PBEsol run on α-ZrSi (Pnma), +1.5% biaxial strain in the (001) plane finished: a-axis length = 7.049 angstrom, b-axis lattice constant = 3.828 angstrom, length of lattice vector c = 5.239 angstrom, ρ = 5.605 g cm⁻³, average nearest-neighbor distance = 2.605 angstrom, smallest first-neighbour distance of silicon = 2.481 angstrom [experimental value: ZrSi (Pnma): a = 6.993, b = 3.784, c = 5.3 Å (powder, Debye-Scherrer XRD, on the paper's own axes); unstrained ZrSi (B27, Pnma): density 5.69 g/cm³ (calculated from X-ray cell)]
PBEsol run on GeSi3 (P3m1), biaxial ε_∥ = +2.4%, (0001) plane finished: a-axis length = 3.955 angstrom, length of lattice vector c = 6.331 angstrom, ρ = 3.038 g cm⁻³, average nearest-neighbor distance = 2.390 angstrom, smallest first-neighbour distance of silicon = 2.369 angstrom, maximum first-shell bond length around silicon = 2.420 angstrom
PBEsol run on ScTaB2 (Pmn21) finished: a-axis length = 3.135 angstrom, b-axis lattice constant = 6.431 angstrom, length of lattice vector c = 4.703 angstrom, ρ = 8.668 g cm⁻³, average nearest-neighbor distance = 2.140 angstrom, smallest first-neighbour distance of tantalum = 2.380 angstrom
PBE+D3(BJ) run on HfWS2Se2 (P3m1), under an applied pressure of 1 GPa finished: a-axis length = 3.373 angstrom, length of lattice vector c = 24.47 angstrom, ρ = 8.048 g cm⁻³, average nearest-neighbor distance = 2.516 angstrom, smallest first-neighbour distance of hafnium = 2.499 angstrom, maximum first-shell bond length around hafnium = 2.643 angstrom
r2SCAN run on Ti7C3N4 (R3m), biaxial ε_∥ = +0.75%, (11-20) plane finished: a-axis length = 3.034 angstrom, length of lattice vector c = 52.27 angstrom, ρ = 5.136 g cm⁻³, average nearest-neighbor distance = 2.129 angstrom, smallest first-neighbour distance of titanium = 2.114 angstrom, maximum first-shell bond length around titanium = 2.190 angstrom
PBE run on Si2Bi2O (I4/mmm) finished: a-axis length = 5.363 angstrom, length of lattice vector c = 10.67 angstrom, ρ = 5.303 g cm⁻³, average nearest-neighbor distance = 2.136 angstrom, smallest first-neighbour distance of oxygen = 1.648 angstrom, maximum first-shell bond length around oxygen = 1.648 angstrom
PBE run on MgGeN2 (R-3m), ε_[0001] = -0.8%, uniaxial finished: a-axis length = 2.994 angstrom, length of lattice vector c = 14.91 angstrom, ρ = 5.376 g cm⁻³, average nearest-neighbor distance = 2.095 angstrom, smallest first-neighbour distance of nitrogen = 2.058 angstrom, maximum first-shell bond length around nitrogen = 2.205 angstrom [experimental value: unstrained MgGeN2 (Pna21): density 4.41 g/cm³ (X-ray density, X-ray powder diffraction)]
PBE+D3(BJ) run on MgSn3O4 (P4mm) finished: a-axis length = 3.870 angstrom, length of lattice vector c = 9.223 angstrom, ρ = 5.342 g cm⁻³, average nearest-neighbor distance = 2.146 angstrom, smallest first-neighbour distance of magnesium = 1.984 angstrom, maximum first-shell bond length around magnesium = 1.984 angstrom
rev-vdW-DF2 run on Ge3Si5C5Sn3 (P3m1) finished: a-axis length = 3.373 angstrom, length of lattice vector c = 26.67 angstrom, ρ = 4.895 g cm⁻³, average nearest-neighbor distance = 2.085 angstrom, smallest first-neighbour distance of carbon = 1.854 angstrom, maximum first-shell bond length around carbon = 2.214 angstrom
PBE+U run on Rb4NiV2O6 (C2/m) finished: a-axis length = 9.852 angstrom, b-axis lattice constant = 6.498 angstrom, length of lattice vector c = 8.293 angstrom, lattice angle β of the conventional cell = 91.90 degrees
PBE run on K4NaAgCl6 (Cmmm) finished: a-axis length = 6.218 angstrom, b-axis lattice constant = 18.15 angstrom, length of lattice vector c = 6.215 angstrom, ρ = 2.368 g cm⁻³, average nearest-neighbor distance = 2.901 angstrom, smallest first-neighbour distance of silver = 2.724 angstrom
PBE run on InGaAl2O6 (Cm), biaxial ε_∥ = -3%, (100) plane finished: a-axis length = 12.86 angstrom, b-axis lattice constant = 3.002 angstrom, length of lattice vector c = 5.771 angstrom, ρ = 5.091 g cm⁻³, average nearest-neighbor distance = 1.847 angstrom, smallest first-neighbour distance of oxygen = 1.754 angstrom
LDA run on Nowotny–Juza LiZnAs finished: a-axis length = 5.810 angstrom, ρ = 4.986 g cm⁻³, average nearest-neighbor distance = 2.516 angstrom [experimental value: a = 5.94 Å (C1), density 4.58 g/cm³ (zincblende)]
PBE run on HfZrO4 (I41/amd) finished: a-axis length = 5.100 angstrom, length of lattice vector c = 10.20 angstrom, ρ = 8.355 g cm⁻³, average nearest-neighbor distance = 2.205 angstrom
PBE+D3(BJ) run on SnSSe (P3m1), ε_[1-100] = +1.2%, uniaxial finished: a-axis length = 3.785 angstrom, length of lattice vector c = 17.63 angstrom, ρ = 5.270 g cm⁻³, average nearest-neighbor distance = 2.651 angstrom, smallest first-neighbour distance of sulfur = 2.603 angstrom, maximum first-shell bond length around sulfur = 2.629 angstrom
PBE+U run on BaMn2Ga2O6 (I-42m) finished: a-axis length = 10.29 angstrom, length of lattice vector c = 7.453 angstrom
PBEsol run on Sn5Ge2Si5 (Pmm2) finished: a-axis length = 4.170 angstrom, b-axis lattice constant = 4.199 angstrom, length of lattice vector c = 17.87 angstrom, ρ = 4.666 g cm⁻³, average nearest-neighbor distance = 2.527 angstrom
PBE+D3(BJ) run on NbPtS4 (C2/m) finished: a-axis length = 12.38 angstrom, b-axis lattice constant = 3.480 angstrom, length of lattice vector c = 5.957 angstrom, ρ = 6.122 g cm⁻³, average nearest-neighbor distance = 2.425 angstrom, lattice angle β of the conventional cell = 118.4 degrees
PBE run on MnAuSi (Cm) finished: a-axis length = 14.11 angstrom, b-axis lattice constant = 6.062 angstrom, length of lattice vector c = 7.406 angstrom, lattice angle β of the conventional cell = 121.0 degrees
PBE run on CdHgZn2S4 (P3m1), biaxial ε_∥ = -2%, (0001) plane finished: a-axis length = 3.935 angstrom, length of lattice vector c = 13.51 angstrom, ρ = 5.243 g cm⁻³, average nearest-neighbor distance = 2.421 angstrom, smallest first-neighbour distance of cadmium = 2.512 angstrom, maximum first-shell bond length around cadmium = 2.534 angstrom
PBE run on ScOH (Fddd), at 9 GPa finished: a-axis length = 6.713 angstrom, b-axis lattice constant = 7.794 angstrom, length of lattice vector c = 9.759 angstrom, ρ = 3.224 g cm⁻³, average nearest-neighbor distance = 2.007 angstrom, mean distance d_avg of the 6 nearest atoms from the Sc site = 2.036 angstrom
PBE+U run on CuNiCrF6 (P321) finished: a-axis length = 8.982 angstrom, length of lattice vector c = 4.597 angstrom
PBE run on W2CuAl5 (P4/mmm), biaxial ε_∥ = +0.8%, (110) plane finished: a-axis length = 3.793 angstrom, length of lattice vector c = 8.316 angstrom, ρ = 7.859 g cm⁻³, average nearest-neighbor distance = 2.668 angstrom, smallest first-neighbour distance of tungsten = 2.668 angstrom, maximum first-shell bond length around tungsten = 2.882 angstrom
PBE run on Nb2CuCo (P4/mmm) finished: a-axis length = 2.766 angstrom, length of lattice vector c = 7.664 angstrom, ρ = 8.733 g cm⁻³, average nearest-neighbor distance = 2.688 angstrom, smallest first-neighbour distance of cobalt = 2.663 angstrom, maximum first-shell bond length around cobalt = 2.766 angstrom